Calculations on Au₈Rh (I4/mmm, No. 139) (under uniaxial strain of -1.5% in the [001] direction) with r2SCAN yield an atomic volume of 17.1 A^3/atom.
With HSEsol, we obtain for FeRh7 (I4/mmm) an average DOS within approximately ±0.2 eV of the Fermi level of 0.715 states/eV per atom, a spin polarisation in the vicinity of the Fermi level of 7.67 % and a highest spin moment of any atom of 3.700 μB.
With MACE-MPA-0 (machine-learned potential), we obtain for AgSbSn₂ (P4/mmm, No. 123) a G_VRH of 11.75 GPa, a Young's modulus E in the Hill approximation of 32.47 GPa, a Poisson's ratio from the Hill-averaged bulk and shear moduli of 0.382, a longitudinal wave velocity of the polycrystalline aggregate of 2.936 km/s, a transverse elastic wave velocity in the polycrystal of 1.285 km/s and a Θ_D (elastic) of 143.6 K.
Calculations on carbon diselenide (CSe₂) (Pnma, No. 62) with rVV10 yield a heat of formation of 0.66 eV/atom.
Calculations on BaGe₂Pt (R-3m, No. 166) with MACE-MPA-0 (machine-learned potential) yield an atomic volume of 24.3 A^3/atom.
Calculations on ordered PbMg₀.₅Zn₀.₅S₂ (Pmm2, No. 25) with LDA yield a reciprocal of the direction-averaged inverse hole effective mass of 0.384 m_e.
Calculations on carbon dioxide (CO₂) (Cmce, No. 64) (under 0.5 GPa pressure) with r2SCAN+rVV10 yield a reciprocal of the direction-averaged inverse hole effective mass of 2.551 m_e.
Calculations on COV₂ (P6₃/mmc, No. 194) with r2SCAN+D3(BJ) yield an atomic volume of 9.0 A^3/atom.
With PBEsol, we obtain for AlFePb (I4mm, No. 107) a min. optical phonon freq. at Γ (imag. as negative) of 75.10 cm^-1.
With BEEF-vdW, we obtain for Mg6RhPt5 (Cmmm) (-4.5% uniaxial strain along [010], other dimensions held) an average DOS within approximately ±0.4 eV of the Fermi level of 0.259 states/eV per atom, a strain energy of 20.38 meV atom⁻¹ and a uniaxial normal stress (compression negative) of -9.479 GPa.
Calculations on CdSe₂Te₄Zn₅ (P3m1, No. 156) with SCAN yield a calculated E_g (direct) of 0.608 eV.
With PET-OMAD-S (machine-learned potential), we obtain for HgTlAsSe (R3m) a G_VRH of 18.01 GPa, a Young's modulus E in the Hill approximation of 48.04 GPa, a c11 of 76.51 GPa, a c12 of 35.33 GPa, a c13 of 31.22 GPa and a c33 of 84.56 GPa.
Calculations on α-tellurium dioxide (P4₁2₁2, No. 92) (under uniaxial strain of -2% in the [001] direction) with PBEsol yield an atomic volume of 14.3 A^3/atom. Experimentally, unstrained TeO2 (P41212) has a volume of 14.66 Å³/atom (diffraction).
Calculations on As₄BeSn₂Zn (I-42m, No. 121) with r2SCAN yield a calculated E_g (direct) of 0.591 eV.
With r2SCAN, we obtain for As₄BeMgPbSn (C2, No. 5) (C2 atomic arrangement) (remark: doubtful: the gap is so narrow that the bands may be inverted) a reciprocal of the direction-averaged inverse hole effective mass of 0.109 m_e.
With PBEsol, we obtain for strontium nitride (Sr₃N₂) (P-3m1, No. 164) a heat of formation of -0.55 eV/atom. Experiment gives Sr3N2 (phase not stated) a formation enthalpy of -93.4 kcal/mol (298 K).
Calculations on Fe₁₅Pt (Pm-3m, No. 221) with AM05 yield a magnetic moment per atom of 2.28 μB/atom.
Calculations on Sn4CSi3 (Amm2) (+0.5% biaxial strain in the (001) plane) with r2SCAN yield a calculated bandgap energy of 0.00 eV.
With r2SCAN, we obtain for GeLiP (P6₃mc, No. 186) an atomic volume of 18.7 A^3/atom.
Calculations on Pb₃Se₅Sn₃Te (P3m1, No. 156) with PBEsol yield a density ρ of 7.428 g/cc, an average nearest-neighbor distance ⟨d_NN⟩ of 3.004 Å, a lattice parameter along the a axis of 4.289 Å, a length of lattice vector c of 21.05 Å and an average of the 6 shortest interatomic distances from the Pb site of 3.070 Å.
Calculations on C₂N₂TaW₃ (Cm, No. 8) with PET-MAD-S 1.6 (machine-learned potential) yield a compression modulus of 298 GPa.
Calculations on Hg₃Se₃SnTe (Amm2, No. 38) with r2SCAN (remark: doubtful) yield an average nearest-neighbor distance ⟨d_NN⟩ of 2.882 Å.
With HSEsol+SOC, we obtain for Ti4TaC5 (I4/m) (at 10 GPa) a calculated bandgap energy of 0.00 eV.
With PBEsol, we obtain for Hg₃Mn₃S₄Te₂ (P3m1, No. 156) an average DOS within approximately ±0.4 eV of the Fermi level of 0.286 states/eV per atom, a spin polarisation in the vicinity of the Fermi level of -64.09 % and a highest spin moment of any atom of 4.305 μB.